Calculations on an ultrathin sheet of W3MoTe8 with DFT (PBEsol) yield a CBM depth below vacuum of 3.62 eV.
Calculations on cubic Zr8CaPb7O24 (space group Pm-3m) with MACE-MPA-0 (machine-learned potential) yield an E_f of -2.62 eV atom⁻¹.
Calculations on tetragonal CdO (cadmium(II) oxide) (space group P4/nmm) with PBE+D3(BJ) (remark: without LO-TO splitting) yield a highest optical phonon frequency at Γ of 448 cm-1. In experiments on CdO (rocksalt, Fm-3m), the highest zone-centre phonon is 262 cm⁻¹ (infrared measurements).
With DFT-LDA, we obtain for Pb2HfSnO6 (space group P4/mmm) (remark: doubtful) a m_h* (harmonic average over directions) of 1.587 m_e.
With SevenNet-0 (machine-learned potential), we obtain for monoclinic Al3YIn2N6 (space group Cm) a G_VRH of 64.23 GPa and an aggregate Young's modulus Y (VRH) of 168.2 GPa.
With DFT-LDA, we obtain for an ultrathin sheet of C (carbon) (uniaxial strain of +0.5% in the sheet plane, transverse to the shortest primitive vector) a workfunction of 4.50 eV.
With r2SCAN meta-GGA, we obtain for rhombohedral Hg6Sb3As (space group R-3m) (remark: doubtful) a D(E) averaged from about 0.2 eV below to about 0.2 eV above E_F of 0.422 states/eV per atom.
With PET-MAD-S 1.6 (machine-learned potential), we obtain for CsAgO (space group I4/mmm) (+2% biaxial strain in the (001) plane) (remark: without LO-TO splitting) a highest optical phonon frequency at Γ of 480 cm-1.
With PET-MAD-S 1.6+D3(BJ) (machine-learned potential), we obtain for trigonal Ca3SSe2 (space group P3m1) a G_VRH of 34.46 GPa, an aggregate Young's modulus Y (VRH) of 85.04 GPa, a highest zone-center phonon frequency of the computed cell of 329.9 cm-1 and a ΔE relative to the P-6m2 ordered structure (38% unlike pairs) of -4.348 meV per atom.
With HSE06 hybrid DFT, we obtain for orthorhombic Ti2ZrHfO8 (space group C222) (biaxial ε_∥ = +2%, (100) plane) a calculated smallest direct gap of 3.765 eV.
With DFT (PBE), we obtain for tetragonal LaGeGa (space group I-4m2) (in the LaGeSi lattice) a nearest-neighbor distance averaged over all atoms of 2.748 angstrom and a mean Ga-site bond distance (CN = 3) of 2.488 angstrom.
Calculations on hexagonal SnSeTe (space group P6_3mc) (in the MoSeTe lattice) with r2SCAN meta-GGA yield a D(E) averaged from about 0.2 eV below to about 0.2 eV above E_F of 0.573 states/eV per atom.
With vdW-DF-cx, we obtain for trigonal GeIn3SbS7 (space group P3m1) an electron band mass of 0.40 m_e.
With r2SCAN meta-GGA, we obtain for rhombohedral GaAl3O6 (space group R-3) (remark: doubtful: it includes the strain energy of another functional's geometry) an energy relative to the R3 ordering of 1.174 meV per atom.
Calculations on tetragonal MnMgSe2 (space group P-4m2) with PBE+U yield a net magnetization of 0.00 μ_B/atom.
Calculations on Sc2GeHfO7 (space group Cm) (+2% biaxial strain in the (001) plane) with DFT (PBE) (remark: doubtful) yield a m_h* (harmonic average over directions) of 3.184 m_e.